Calculated properties

SevenNet-0 (machine-learned potential) predicts that hexagonal Lu2Sn (space group P63/mmc, no. 194) has a lowest zone-center optical phonon frequency (negative if imaginary) of 23.81 cm^-1.

PET-MAD-S 1.6+D3(BJ) (machine-learned potential) gives orthorhombic ordered LuIn0.5Ga0.5N2 (space group Amm2, no. 38) (remark: without LO-TO splitting) a highest phonon wavenumber at q = 0 (without LO–TO splitting) of 619 cm^-1.

PBEsol predicts that orthorhombic Ag2PbSTe2 (space group Cmc21, no. 36) has a lowest zone-center optical phonon frequency (negative if imaginary) of 20.41 cm^-1.

PBEsol+D4 predicts that trigonal Rb6OTe2 (space group P-3m1, no. 164) has a c33 of 28.33 GPa, a c44 of 9.25 GPa, a Voigt-Reuss-Hill Poisson ratio ν_VRH of 0.249, a polycrystalline P-wave velocity of 2.718 km/s, a polycrystalline shear wave velocity of 1.571 km/s and a Debye temperature (elastic) of 158.4 K.

HSE06 gives trigonal Ge2Sn4Se5Te (space group P3m1, no. 156) (-1.5% isotropic strain within the (11-20) plane) a theoretical electronic band gap of 0.3 eV.

r2SCAN gives cubic BeHg3S4 (space group P-43m, no. 215) a density of 6.818 g cm⁻³, an average nearest-neighbour interatomic distance of 2.299 Å, an a-axis length of 5.646 Å and a mean nearest-neighbour distance of S of 2.141 Å.

HSE06 predicts that orthorhombic SrMnRhAs2 (space group F222, no. 22) (remark: doubtful: it relaxed to a cell whose proportions differ from the given one's by over 8%) has a magnetization M of 0.0 μB/atom.

PBEsol predicts that rhombohedral Zr2Pt2PbSi (space group R3m, no. 160) (remark: doubtful) has a low-frequency dielectric constant of 22.

As measured, Au3In (Pmmn) has a = 4.746, b = 5.864, c = 5.168 Å (diffraction, on the paper's own axes). r2SCAN predicts that Au3In (space group Pmmn) (at 3 GPa) (remark: doubtful: the k-mesh, or the interpolation on it, may be too coarse) has an a-axis length of 4.677 Å, a cell length b of 5.960 Å, a lattice parameter c of 5.165 Å, an average nearest-neighbour interatomic distance of 2.896 Å, a distance from gold to the closest atom in its first coordination shell of 2.895 Å and a longest Au–neighbour distance in the first coordination sphere of 3.005 Å.

MACE-MPA-0 (machine-learned potential) predicts that Sr2TiRuO6 (space group Fm-3m) has a Debye temperature (elastic) of 503.4 K.

PET-MAD-S 1.6 (machine-learned potential) gives orthorhombic Sr2RhZn (space group Amm2, no. 38) a V/N of 28 Å^3/atom.

HSE06 gives tetragonal LaHg3Al (space group I4mm, no. 107) (+0.5% isotropic strain within the (001) plane) (remark: without LO-TO splitting) a highest phonon wavenumber at q = 0 (without LO–TO splitting) of 297 cm^-1.

PBEsol gives rhombohedral ordered Ga0.2Al0.8Sb0.6As0.4 (space group R3m, no. 160) a heat of formation of -0.2 eV per atom.

Measurements on VSi2 (P6222) find a volume of 12.82 Å³/atom (diffraction). r2SCAN+rVV10 predicts that C40 VSi2 (space group P6222, no. 180) has a V/N of 12 Å^3/atom.

PBEsol gives tetragonal YSi2TaO8 (space group I-4m2, no. 119) an average electron effective mass of 1.87 m₀.

PBEsol predicts that NbS (space group I41md) has a lowest zone-center optical phonon frequency (negative if imaginary) of 161.6 cm^-1, a phonon contribution to the basal-plane electrical resistivity at 300 K of 25.39 μΩ·cm, a phonon resistivity ρph parallel to c at T = 300 K of 47.32 μΩ·cm, an e-ph coupling constant of 0.677 and an electron mean free path at 300 K of 3.861 nm.